When C34H20F4O2 [P-1] is calculated with rVV10 (remark: without LO-TO splitting), the highest-frequency Γ mode without LO–TO splitting is 3147 cm^-1.
We ran DFT-LDA on 1T-WS₂ and found that its density of states N(E) averaged over approximately E_F ± 0.2 eV is 0.415 states/eV per atom and its Fermi velocity averaged over the Fermi surface is 4.344 10⁵ m/s.
We ran r2SCAN+D3(BJ) on C₈H₇BrO₂ [P1̄] and found that its mean atomic volume is 10.4 Å³ per atom. Experimentally, it has a volume of 10.70 Å³/atom (173 K, diffraction).
When pyrite-type MgSe₂ [Pa3̄] is calculated with rev-vdW-DF2, the incompressibility is 53 GPa.
When Fe₃Co₄Pd₃ [P3m1] is calculated with MACE-MPA-0 (machine-learned potential), the incompressibility is 162 GPa.
We ran DFT (PBEsol) on MgAl2O4 spinel [Fd-3m] (+1.5% uniaxial strain along [111]) (remark: doubtful: the k-mesh, or the interpolation on it, may be too coarse) and found that its strong optical absorption onset E_onset at 10 μm⁻¹ is 5.732 eV.
When TePCl [P3m1] (on the lattice of TeAsCl) is calculated with DD-PBE0, the computed E_g is 1.24 eV.
We ran PBE0 on Sb₂S₇ [P1̄] (-3% biaxial strain in the (001) plane) and found that its computed min. direct gap is 2.591 eV.